Formula & Space group & Theory & Result & measured \\
\hline
Ba4Sr3Zn & P4/mmm & r2SCAN & magnetic moment at the Zn site 0.13 Bohr magnetons & - \\
triclinic Rb$_6$CuSi$_2$O$_8$ & No. 2 & r2SCAN shifted to the HSE06 gap & n(0) 1.59; optical permittivity ε$_{opt}$ 2.53; index of refraction at 589 nm 1.61; optical anisotropy Δn in the long-wavelength limit 0.061; birefringence Δn at 589 nm 0.072; Abbe's number 47 & - \\
hexagonal Y$_3$Pd$_5$Ag & No. 193 & r2SCAN & hyperbolic spectral bandwidth Δ(ħω) 0.00 eV; mean imaginary dielectric constant ε₂ due to interband transitions at wavelengths of 800 to 2500 nm 32 & - \\
monoclinic FeP$_4$ & No. 15 & r2SCAN & P–P nearest-neighbor distance 2.16 Å; minimum iron–phosphorus bond distance d$_{min}$ 2.18 Å & - \\
CuAl2O4 & Cm & r2SCAN & formation energy per atom -2.52 eV per atom & CuAl2O4 (Fd-3m): formation enthalpy = -1824 kJ/mol, or -2.701 eV/atom (powder, DSC of the reaction with CO) \\
Sr3InGa3 & C2/m & r2SCAN & elastic stiffness constant C$_{46}$ 2.5 GPa & - \\
trigonal AgZn$_6$Al$_3$ & No. 164 & r2SCAN & worst-axis resistivity scaling figure of merit ρ$_0$ × λ 10.9 ×10⁻¹⁶ Ω m² & - \\
Hf3TiZn12 & P4/mmm & r2SCAN & Hf 5d contribution to N(E$_F$) in states per eV per Hf atom 1.52; Ti 3d contribution to N(E$_F$) in states per eV per Ti atom 1.66; Zn 3d contribution to N(E$_F$) in states per eV per Zn atom 0.016 & - \\
rhombohedral NaCa$_3$IrO$_6$ & No. 167 & r2SCAN & in-plane (ab) electron effective mass 5.8 m0; electron mass parallel to the c-axis 8.4 m0 & - \\
orthorhombic CsLi$_2$Sb & No. 59 & r2SCAN+rVV10 & energy separation between the two highest valence bands 0.23 eV & - \\
orthorhombic Ir$_2$Zn$_3$Al$_8$ & No. 65 & r2SCAN & plasma frequency 5.23 eV; RMS Fermi velocity 7.23 ×10⁵ m/s; interconnect figure of merit ρλ 13.7 ×10⁻¹⁶ Ω m²; minimum plasma frequency 4.46 eV; maximum plasma frequency 6.17 eV; resistivity × MFP along the best axis 10.2 ×10⁻¹⁶ Ω m² & - \\
cubic FeCo$_{10}$B$_3$ & No. 225 & r2SCAN & elastic stiffness constant C$_{11}$ 297 GPa; elastic stiffness constant C$_{12}$ 187 GPa; elastic stiffness constant C$_{44}$ 113 GPa & - \\
SrLa2ThN4 & Fmm2 & r2SCAN & CBM effective mass 0.95 m0 & - \\
monoclinic NbVWMo$_3$ & No. 11 & r2SCAN & Nb 4d orbital occupancy per atom 4.3; DOS-weighted average of E − E$_F$ over occupied Nb 4d states -2.14 eV; V 3d orbital occupancy per atom 3.8; DOS-weighted average of E − E$_F$ over occupied V 3d states -1.60 eV; W 5d orbital occupancy per atom 4.9; DOS-weighted average of E − E$_F$ over occupied W 5d states -2.73 eV & - \\
triclinic C$_{14}$H$_{12}$N$_2$O$_4$Pb & No. 2 & r2SCAN+rVV10 & hole effective mass at 16° from [1$\bar{1}$0] 11 m0; hole effective mass m$_h$* at 13° from [100] 48 m0 & - \\
orthorhombic SrPt$_5$As$_2$ & No. 71 & r2SCAN & mean imaginary dielectric constant ε₂ due to interband transitions at wavelengths of 800 to 2500 nm 33 & - \\